HSE06 gives CuAl2Se3Br (Cm) (on the lattice of CuAl2Se3I) a theoretical energy band gap of 2.33 eV. r2SCAN predicts that InLiSi2O6 (C222, orthorhombic) has an average electron effective mass of 0.58 m_e. r2SCAN gives Al3Ga2N5 (R3m, rhombohedral) (biaxial ε_∥ = -2.4%, (0001) plane) a strain energy of 20.87 meV atom⁻¹ and an avg. in-plane stress (+ = tension) of -13.11 GPa. mTASK predicts that MgZn2Te3 (Cmc21) has a theoretical E_g (direct) of 3.096 eV. PET-OMat-S+D3(BJ) (machine-learned potential) predicts that CaSiN2 (I-42d) (remark: without LO-TO splitting) has a top zone-centre optical mode of 905 cm⁻¹. r2SCAN gives La2InAl (Fm-3m) a heat of formation of -0.50 eV/atom. PBEsol gives Sr2SbBr (P4/mmm) (remark: without LO-TO splitting) a top zone-centre optical mode of 148 cm⁻¹. HSE06 predicts that AlSiP (Cm) has a theoretical energy band gap of 1.74 eV. WC gives CuCaTeF (P4/nmm, tetragonal) a theoretical energy band gap of 1.59 eV. r²SCAN+D4 predicts that Cd7S4TeSe2 (Cm, monoclinic) has a directional harmonic mean hole mass ⟨1/m_h*⟩⁻¹ of 0.384 m_e. PET-OMat-S+D3(BJ) (machine-learned potential) gives PbPtYLi (F-43m, cubic) an average volume per atom of 19.1 Å^3/atom. PET-OMAD-S (machine-learned potential) predicts that MoTa5 (Cmmm, orthorhombic) has a heat of formation of -0.06 eV/atom. r2SCAN predicts that AlPd2Fe2 (R-3m, rhombohedral) (same cell size and shape as Fe2Co2Al) (remark: without LO-TO splitting) has a top zone-centre optical mode of 393 cm⁻¹. PET-OMat-S (machine-learned potential) gives MgPt2In (I4/mmm) an elastic constant C44 of 67.91 GPa, a Poisson's ratio from the Hill-averaged bulk and shear moduli of 0.330, a polycrystalline longitudinal sound velocity of 3.966 km s⁻¹, a polycrystalline transverse sound velocity of 1.999 km s⁻¹ and an elastic Debye temperature θ_D of 259.8 K. HSEsol+SOC gives Zn3CdTe4 (Pm, monoclinic) a theoretical energy band gap of 1.54 eV. LDA predicts that Sr2SnF8 (C2/m) has a heat of formation of -3.52 eV/atom. PBEsol gives Bi2AuK5 (R-3m, rhombohedral) an average volume per atom of 37.7 Å^3/atom. r²SCAN+rVV10 predicts that Ti3C2Ge MAX phase has a DOS near E_F (about ±0.4 eV) of 0.306 states/eV per atom. Experiment gives CaO (Fm-3m) a volume of 13.92 Å³/atom (298 K, diffraction). rigid-ion Morse (force field) predicts that zinc-blende quicklime has an average volume per atom of 18.6 Å^3/atom. DD-r²SCANH predicts that HfBa2OS3 (Immm, orthorhombic) has a theoretical E_g (direct) of 3.130 eV. r2SCAN gives CdEr3N (Pm-3m) a theoretical energy band gap of 0.00 eV. r2SCAN gives PbFCl-type BaFI (remark: without LO-TO splitting) a top zone-centre optical mode of 248 cm⁻¹. r2SCAN gives Ru6NbTa (P4/mmm, tetragonal) an ab-plane electron-phonon resistivity at 300 K of 13.80 μΩ cm, a c-axis electron-phonon resistivity at 300 K of 14.02 μΩ cm, an electron-phonon coupling strength λ of 0.777 and an electron mean free path at 300 K of 4.816 nm. LDA predicts that Ca3GaO (Pm-3m) (-0.8% biaxial strain in the (001) plane) has a theoretical energy band gap of 0.00 eV. r2SCAN gives Sn4HfS3Se7 (P3m1, trigonal) a directional harmonic mean hole mass ⟨1/m_h*⟩⁻¹ of 0.298 m_e. rVV10 predicts that SNF (P-421c) (at 4 GPa) has an average volume per atom of 12.7 Å^3/atom. Stillinger-Weber (force field) predicts that Hg4SSe2Te (P3m1, trigonal) has a min. optical phonon freq. at Γ (imag. as negative) of 29.35 cm⁻¹. r2SCAN predicts that Ca4SSe2Te (P-4m2, tetragonal) has a D_calc of 2.982 g/cm^3, an avg. NN distance r_NN of 2.832 angstrom, an a-axis length of 5.149 angstrom, a c of 10.04 angstrom and an average distance from the Ca site to its 4 nearest neighbors of 2.875 angstrom. Experiment gives Ni2LaP2 (I4/mmm) a volume of 15.47 Å³/atom (diffraction). WC predicts that Ni2LaP2 (I4/mmm, tetragonal) has an average volume per atom of 15.1 Å^3/atom. r2SCAN gives Ta2HfCN2 (Immm, orthorhombic) a theoretical energy band gap of 0.00 eV. LDA gives GaIn2Cd3P3Se3 (Cm, monoclinic) (at a pressure of 2 GPa) a theoretical energy band gap of 0.59 eV. PET-OMAD-S (machine-learned potential) predicts that GaZn2Au (R3m, rhombohedral) (remark: without LO-TO splitting) has a top zone-centre optical mode of 187 cm⁻¹.